First-principles data

## c-boron monoarsenide, +2.4% uniaxial strain parallel to [001]
HSE06@PBE results
calculated minimum direct band gap: 3.929 eV
experiment: unstrained BAs (zinc blende, F-43m): smallest direct gap = 4.12 eV (300 K, spectroscopic ellipsometry)

## ordered Rb0.25K0.75I [Pm-3m]
DFT (PBEsol) results
shear sound speed (polycrystalline): 1.331 km/s
ΘD (elastic): 124.5 K

## half-Heusler yttrium platinum antimonide, pressure: 2 GPa
DFT (PBEsol) results
cell volume per atom: 22.8 A^3/atom
experiment: YPtSb (F-43m) at ambient pressure: volume = 23.05 Å³/atom (diffraction)

## NaSe2Y [R-3m], biaxially strained by -1.6% in the (0001) plane
DFT (PBEsol) results
calculated bandgap: 1.57 eV

## ordered Ta0.5Nb0.5N [P4/mmm], constrained to the TaNbC2 lattice
DFT (PBEsol) results
electronic density of states near the Fermi level (within about 0.2 eV): 0.493 states/eV per atom
ħω_p (directional average): 9.852 eV
ωp (basal plane): 10.02 eV
c-axis Drude plasma frequency: 9.518 eV
bulk resistivity × MFP, directional mean: 4.926 10⁻¹⁶ Ω m²
ab-plane ρ × λ: 4.784 10⁻¹⁶ Ω m²

## WC-type molybdenum monocarbide
WC results
formation enthalpy: -0.23 eV per atom
experiment: formation enthalpy = -8.4 kJ/mol (simple hexagonal, 298 K)

## cristobalite-type boron arsenate [I-4], pressure: 6 GPa
DFT (PBEsol) results
remark: doubtful
hole effective mass (harmonic mean over directions): 2.837 mₑ

## W5Nb3 [R32]
DFT (PBE) results
electronic density of states near the Fermi level (within about 0.2 eV): 0.779 states/eV per atom